Simulation summary

According to DFT-HSE06, MgPb4S5 (space group R-3m) has a calculated energy band gap of 0.8 eV.
According to DFT-r2SCAN, Ra2Be4As3P (space group Amm2) has a calculated energy band gap of 0.6 eV.
At the evGW0@r2SCAN level, BaSnTeO6 (space group P-6c2) (on the lattice of BaGeTeO6) shows a calculated energy band gap of 6.2 eV.
At the AM05 level, MgInAlSe4 (space group I-4) (ε_biax = +0.5% in the (110) plane) shows a calculated energy band gap of 1.8 eV.
At the DFT-r2SCAN level, TaTiC (space group Pmmn) shows a calculated energy band gap of 0.0 eV.
At the HISS+SOC level, W2Nb (space group Cmcm) (ε_biax = -1.2% in the (100) plane) shows a calculated energy band gap of 0.0 eV.
According to TASK, VBiO5 (space group C2/c) (ε_biax = -0.75% in the (001) plane) has a calculated energy band gap of 1.4 eV.
At the HSE12s level, ScNb2Mo (space group Immm) shows a calculated energy band gap of 0.0 eV.
At the GW (G0W0 from HSE06) level, CdAlSbSe (space group R3m) (-2% biaxial strain in the (0001) plane) shows a calculated energy band gap of 1.5 eV.
According to HSEsol+SOC, RbCd4P2Sb (space group R-3m) (in the RbCd4P2As lattice) has a calculated energy band gap of 0.2 eV.
At the WC level, V2Sn (space group I4/mmm) (under biaxial strain of +2% in the (100) plane, other dimensions fixed) shows a calculated energy band gap of 0.0 eV.
According to HSEsol, TbRu2B2 (space group I4/mmm) (-1.5% uniaxial strain along [110], other dimensions held) has a calculated energy band gap of 0.0 eV.
At the DD-RSH-CAM level, ScIn2N3 (space group P3m1) (ε_biax = -1% in the (0001) plane) shows a calculated energy band gap of 1.6 eV.
According to DFT-r2SCAN, BaTeO3 (space group P21/m) has a calculated energy band gap of 3.2 eV. Measurements on it find a band gap of 3.7 eV (powder, diffuse reflectance).
At the r2SCAN+SOC level, BeZnTeS (space group Pm) shows a calculated energy band gap of 1.5 eV.
According to B3PW91, YFI2 (space group P63/mmc) has a calculated energy band gap of 4.0 eV.
At the N12-SX level, MgYScPt2 (space group I-4m2) shows a calculated energy band gap of 0.0 eV.
At the DFT-PBEsol level, Sc2TiSiC (space group P4/mmm) (in the Sc2TiGaC lattice) shows a calculated energy band gap of 0.0 eV.
According to DFT-HSE06, AgInSe2O8 (space group C2/m) (remark: doubtful: two programs disagree under PBEsol) has a calculated energy band gap of 3.0 eV.
At the vdW-DF level, La4P3Se (space group I4/mmm) (in the Y4P3Se lattice) shows a calculated energy band gap of 0.0 eV.
According to DFT-HSE06, MgCd4Se2Te3 (space group R3m) has a calculated energy band gap of 1.2 eV.
According to DFT-HSE06, rhombohedral Sb (ε_biax = -0.5% in the (11-20) plane) has a calculated energy band gap of 0.0 eV. As measured, unstrained Sb (amorphous) has a band gap of 0.1 eV.
At the DFT-PBEsol level, Pb2Sn2SeTe3 (space group R3m) (under biaxial strain of +1% in the (0001) plane, other dimensions fixed) shows a calculated energy band gap of 0.2 eV.
According to B1WC, Mg2HgZnTe4 (space group Pmm2) (in the Cd2HgZnTe4 lattice) has a calculated energy band gap of 1.8 eV.
At the DD-r2SCANH level, KInSe2 (space group P-3m1) (in the KScSe2 lattice) shows a calculated energy band gap of 2.7 eV. In experiments on KInSe2 (C2/c), the band gap is 2.71 eV (film, UV/visible spectroscopy).
At the DFT-r2SCAN level, AuZn2Al (space group I-4m2) (in the CuZn2Al lattice) shows a calculated energy band gap of 0.0 eV.
At the MS0 level, TaNbNi2 (space group P4/mmm) shows a calculated energy band gap of 0.0 eV.
According to DFT (LDA), V5Pt (space group Cmmm) (on the lattice of V5Ni) has a calculated energy band gap of 0.0 eV.
At the DFT-r2SCAN level, ScTiCu4ZnAl (space group P4/mmm) shows a calculated energy band gap of 0.0 eV.
At the optB88-vdW level, Pd4InGaAl4 (space group C2/m) (6 GPa) shows a calculated energy band gap of 0.0 eV.
At the DFT-PBEsol level, CuPt-ordered GaAlAs2 (2 GPa) shows a calculated energy band gap of 1.0 eV.
At the DFT-HSE06 level, Ag2Se (space group Cmcm) (in the Ag2S lattice) (remark: doubtful: it relaxed to a cell whose proportions differ from the given one's by over 8%) shows a calculated energy band gap of 1.6 eV. As measured, unstrained Ag2Se (β, orthorhombic, P212121) has a band gap of 0.15 eV (bulk).